{"formula": "Sr2AgAuCo2Si4", "sg": "C222", "xc": "r2SCAN meta-GGA", "calculated Eg [eV]": 0.00}
{"formula": "FeNi5Ga2", "sg": "I4/mmm", "xc": "HSEsol", "remark": "doubtful: it relaxed to a cell whose proportions differ from the given one's by over 8%", "calculated Eg [eV]": 0.00}
{"formula": "SrRuP", "sg": "#129", "xc": "PBEsol+DMFT", "calculated Eg [eV]": 0.00}
{"formula": "SrScSb", "sg": "#129", "xc": "vdW-DF-cx", "calculated Eg [eV]": 0.00}
{"formula": "InAuNiSn", "sg": "P3m1", "case": "+0.75% biaxial strain in the (11-20) plane", "xc": "r2SCAN meta-GGA", "calculated Eg [eV]": 0.00}
{"formula": "aluminium selenide", "sg": "#9", "case": "under biaxial strain of -2% in the (001) plane", "xc": "PBEsol+D3(BJ)", "calculated Eg [eV]": 1.95, "experimental value": "unstrained Al2Se3 (α, monoclinic, Cc): band gap = 3.1 eV"}
{"formula": "ZnIn3PTeSe3", "sg": "#1", "xc": "HSE06 hybrid DFT", "calculated Eg [eV]": 1.64}
{"formula": "CdI2-type SiS2", "sg": "P-3m1", "case": "+1% uniaxial strain along [11-20]", "xc": "r2SCAN0", "calculated Eg [eV]": 3.10}
{"formula": "Ga3BP4", "sg": "#160", "case": "[0001] axis strained by +2%, remaining dimensions unchanged", "xc": "evGW@r2SCAN", "calculated Eg [eV]": 1.82}
{"formula": "Ta5NbC4", "sg": "#83", "xc": "BEEF-vdW", "calculated Eg [eV]": 0.00}
{"formula": "cubic spinel MgV2O4", "xc": "r2SCAN+D3(BJ)-ATM", "remark": "not the ground state", "calculated Eg [eV]": 0.00}
{"formula": "SnPbSi", "sg": "Imm2", "case": "on the lattice of SnGeSi", "xc": "HSE12s", "calculated Eg [eV]": 0.00}
{"formula": "MgZnGeSeS3", "sg": "#1", "xc": "GW (G₀W₀@HSE06)", "calculated Eg [eV]": 3.83}
{"formula": "ZrCuAuZn", "sg": "F-43m", "xc": "HSEsol", "calculated Eg [eV]": 0.00}
{"formula": "LiAlTe2", "sg": "I-42d", "xc": "CAM-B3LYP", "calculated Eg [eV]": 5.83}
{"formula": "ZrSi4C2Ge3", "sg": "#44", "xc": "HSE06 hybrid DFT", "calculated Eg [eV]": 0.00}
{"formula": "argutite (germanium oxide)", "case": "+1.6% uniaxial deformation along [001]", "xc": "TASK", "calculated Eg [eV]": 2.94, "experimental value": "unstrained GeO2 (rutile, P42/mnm): band gap = 4.68 eV (10 K, optical absorption)"}
{"formula": "RaSrSTe", "sg": "#160", "case": "+3% uniaxial deformation along [0001]", "xc": "r2SCAN meta-GGA", "calculated Eg [eV]": 2.02}
{"formula": "In6N5As", "sg": "#157", "xc": "HSE06 hybrid DFT", "calculated Eg [eV]": 0.43}
{"formula": "InGaAs2", "sg": "#122", "xc": "HSE06 hybrid DFT", "calculated Eg [eV]": 0.76, "experimental value": "Ga0.5In0.5As (alloy, F-43m): band gap = 0.72 eV (polycrystal, 300 K, direct, n = 5e16 to 2.5e18 cm-3, photoconductivity)"}
{"formula": "thorium oxide", "sg": "#225", "case": "-1.5% uniaxial deformation along [111]", "xc": "HSE06 hybrid DFT", "calculated Eg [eV]": 6.16, "experimental value": "unstrained ThO2 (Fm-3m): band gap = 5.75 eV"}
{"formula": "SrB2O4", "sg": "Cccm", "xc": "B3LYP", "calculated Eg [eV]": 6.88}
{"formula": "WMoCo2", "sg": "Cmmm", "xc": "LAK", "calculated Eg [eV]": 0.00}
{"formula": "CdHg2Zn2Se5", "sg": "#160", "xc": "HISS+SOC", "calculated Eg [eV]": 1.04}